YNiGe3 [Cmmm]
functional: MS2
speed of sound for longitudinal waves: 5.43 km/s
transverse sound velocity v_t: 3.23 km/s
T_Debye: 408 K
observed: Debye temperature = 236 K (from the heat capacity, on a single crystal)

LuCoC2 [Amm2]
functional: revPBE
speed of sound for longitudinal waves: 5.66 km/s
transverse sound velocity v_t: 3.23 km/s
T_Debye: 465 K
observed: Debye temperature = 444 K (orthorhombic CeNiC2-type, calorimetric, low temperature specific heat)

hexagonal vanadium disilicide
functional: MS2
speed of sound for longitudinal waves: 9.22 km/s
transverse sound velocity v_t: 5.83 km/s
T_Debye: 822 K
observed: longitudinal speed of sound = 8.757 km/s (ultrasonic), transverse speed of sound = 5.535 km/s (ultrasonic), Debye temperature = 665 K (calorimetric, low-temperature specific heat)

AlSb [F-43m]
functional: AM05
speed of sound for longitudinal waves: 4.69 km/s
transverse sound velocity v_t: 2.66 km/s
T_Debye: 284 K
observed: longitudinal speed of sound = 4.91 km/s, transverse speed of sound = 2.84 km/s, Debye temperature = 292 K (referred to 0 K)